First-principles data

Task: estimate the PBE result for Pb3 Sn1 Te4 (P4/mmm) (+2.4% biaxial strain in the (001) plane, other dimensions held).
Answer: mean nearest-neighbour (NN) spacing 3.259 angstrom, min. Sn–1NN distance 3.231 angstrom and maximum distance from Sn to its first-shell neighbors 3.341 angstrom

Task: estimate the r2SCAN result for Bi2 Ni1 O4 (P42/mbc).
Answer: largest single-site spin moment (m_max) 1.660 μ_B

In the lab, BaMoP2O8 (C2/m) shows an ordered moment of 1.42 μB (for Mo, with a calculated covalent form factor, at 1.5 K, by neutron diffraction, on a powder).
Task: estimate the PBEsol result for yavapaiite-type BaMoP2O8 (+2% biaxial strain in the (001) plane).
Answer: largest single-site spin moment (m_max) 1.657 μ_B, elastic strain energy 4.118 meV/atom and ⟨σ∥⟩ (tension positive) 2.585 GPa

Task: estimate the PBEsol result for CoNiB (Ima2).
Answer: magnetic moment per atom 0.10 μB per atom

Task: estimate the optB88-vdW result for O6 Pb2 Sn1 Ti1 (Pmm2).
Answer: reciprocal of the direction-averaged inverse hole effective mass 0.638 mₑ

Task: estimate the r2SCAN result for Ga2 La1 O6 Y1 (P4/mmm).
Answer: computed E_gap 3.57 eV

Task: estimate the PET-OMat-S (machine-learned potential) result for Co2 Mn1 Pd1 (P4mm) (+1% uniaxial strain along [110]).
Answer: volume per atom 12.9 A^3/atom

Q: What does PET-OMat-S (machine-learned potential) give for Ag1 I2 Rb1 (P-3m1)?
A: The E_f is -0.89 eV/atom.